Computed values

compound  symmetry  system  functional  remark  average volume per atom [Å^3/atom]  measured
ordered KCl0.5Br0.5  R-3m, no. 166  biaxial ε∥ = +0.5%, (0001) plane  r²SCAN+D3(BJ)  -  32.8  -
AlIn5N6  Cm, no. 8  -  DFT (PBEsol)  -  14.6  -
Cu3Te2Se  P-6m2, no. 187  -  SevenNet-l3i5 (machine-learned potential)  -  24.0  -
CoNi3Cu8  Pm-3m  -  DFT (PBE)  -  13.9  -
VWO4  I-4m2, no. 119  -  DFT (PBE)  -  12.2  -
ordered Ge1.5Si1.5N4  P-6, no. 174  under 20 GPa pressure  MACE-MPA-0 (machine-learned potential)  -  10.6  -
PbBi2TiO6  R3  +2% biaxial strain in the (0001) plane  DFT (r2SCAN)  -  15.1  -
WTiO4  Cmmm  -  MACE-MPA-0 (machine-learned potential)  doubtful: it relaxed to a cell whose proportions differ from the given one's by over 8%  11.6  -
T2-phase NbNaO3  -  -  DFT (PBE)  -  12.2  NbNaO3 (Pbcm): volume = 11.88 Å³/atom (diffraction)
LaMgGa  P-6m2  -  DFT (PBEsol)  -  24.8  LaMgGa (P-62m): volume = 25.56 Å³/atom (diffraction)
ordered In0.5Ga0.5Se0.5Te0.5  P-3m1, no. 164  -  optB88-vdW  -  31.5  -
PbZnTe2  P3m1  -  optB86b-vdW  -  36.3  -